According to r²SCAN+rVV10, rhombohedral BiBa2Br (space group R-3m) has a volume of 42 A^3/atom. Experimentally, CoTe2 (Pnnm) has a volume of 21.60 Å³/atom (diffraction). At the r²SCAN+D4 level, orthorhombic CoTe2 (space group Pnnm) shows a volume of 22 A^3/atom. According to r²SCAN, monoclinic Mo2Fe2Cs4O11 (space group P21/m) has a volume of 24 A^3/atom. According to r²SCAN+U, LaCo2AlO5 (space group C2/c) has a theoretical smallest direct band-gap energy Eg,dir of 3.03 eV. At the r²SCAN level, MgVO2 (space group I41/amd) shows a volumetric mass density of 4.63 g/cm³, a ΔE vs. competing phases of 32 meV per atom and an E_coh of 5.60 eV/atom. According to r²SCAN+rVV10, orthorhombic Mn3Te2Cl4 (space group Pnnm) has a maximum local magnetic moment of 4.40 μ_B, a magnetization of 0.00 T and an energy by which FM order is favored over the best competing order of -56 meV per magnetic atom. Experiment gives AlN (P63mc) a cohesive energy of 5.85 eV per atom (with the zero-point energy taken out). Experiment gives AlN (phase not stated) a density of 3.26 g/cm³ (298 K, hexagonal). According to r²SCAN, tetragonal aluminum nitride (AlN) (space group P42/mnm) has a volumetric mass density of 3.14 g/cm³ and an E_coh of 5.79 eV/atom. According to r²SCAN, monoclinic TiGa2ZnO6 (space group C2/m) has a volumetric mass density of 5.55 g/cm³, a ΔE vs. competing phases of 69 meV per atom and an E_coh of 5.23 eV/atom. At the r²SCAN+U level, monoclinic Co4La15SrLi4O32 (space group C2) shows a ΔHf of -3.1 eV/atom. At the r²SCAN level, Ca3LaGaSb4 (space group Immm) shows a volumetric mass density of 4.78 g/cm³, an E_coh of 3.64 eV/atom and a density of states at the Fermi energy of 0.113 per eV per atom. According to r²SCAN+rVV10, Zn2GaSbN4 (space group Pm) has a volumetric mass density of 6.71 g/cm³, a ΔE vs. competing phases of 154 meV per atom and an E_coh of 3.61 eV/atom. At the r²SCAN level, cubic TaMn3N4 (space group P-43m) shows a volumetric mass density of 6.78 g/cm³, a ΔE vs. competing phases of 29 meV per atom, an E_coh of 5.39 eV/atom and a density of states at the Fermi energy of 0.26 per eV per atom. At the r²SCANh level, Li3Mo4O5N3 (space group P1) (no spin) shows a ΔHf of -1.5 eV/atom. According to r²SCAN+rVV10, Y2Cu2MgS5 (space group P21/c) has a theoretical VBM–CBM gap of 1.6 eV. According to r²SCAN+rVV10, W2S5 (space group P1) has a volumetric mass density of 6.47 g/cm³, a ΔE vs. competing phases of 14 meV per atom and an E_coh of 5.37 eV/atom. According to r²SCAN+rVV10, Ag2CuSbO4 (space group P1) (remark: the magnetic order is undecided) has a maximum local magnetic moment of 0.72 μ_B, a magnetization of 0.06 T, an absolute DOS spin polarization at EF of 74 % and an energy by which FM order is favored over the best competing order of -2 meV per magnetic atom. At the r²SCAN level, hexagonal BiPdLa (space group P63mc) shows a ΔHf of -1.0 eV/atom. According to r²SCAN, tetragonal In2TiC (space group P4/nmm) has a volume of 18 A^3/atom. According to PBEsol+DMFT at 600 K with a fixed double counting, paramagnetic, monoclinic VNb2Se8S (space group P21/m) (double counting: fixed, bands: pbesol, kelvin: 600) has a theoretical paramagnetic-phase band gap from dynamical mean-field theory of 0.0 eV, a correlation-induced mass enhancement calculated with DMFT of 1.97, a Sommerfeld coefficient γ per formula unit from DMFT of 24.3 mJ/(mol K²), a maximum single-axis long-lived local moment of the paramagnetic phase from DMFT of 0.98 μ_B and a max. local √⟨m_z²⟩ (DMFT) of 1.96 μ_B. According to HSE06+D3, Tl6Se2S (space group C2/m) has a ΔHf of -0.4 eV/atom. At the r²SCAN+rVV10 level, monoclinic ordered In0.5Al0.5Bi (space group P2/m) shows a ΔHf of 0.1 eV/atom. At the r²SCAN+rVV10 level, monoclinic PtLa2Se4 (space group P21/c) shows a volumetric mass density of 7.44 g/cm³ and an E_coh of 5.40 eV/atom. At the PBEsol+DMFT at 600 K with J = 0.3 eV and a fixed double counting level, cubic Ti2MgSe4 (space group Fd-3m) (j: 0.3, double counting: fixed, bands: pbesol, kelvin: 600) shows a magnetic-ion character at the poorer band edge in DMFT, set to 0 if gapless or if a wide band determines the gap of 0.00 %. At the r²SCANh level, GaIrWO6 (space group P42nm) shows a volume of 11 A^3/atom.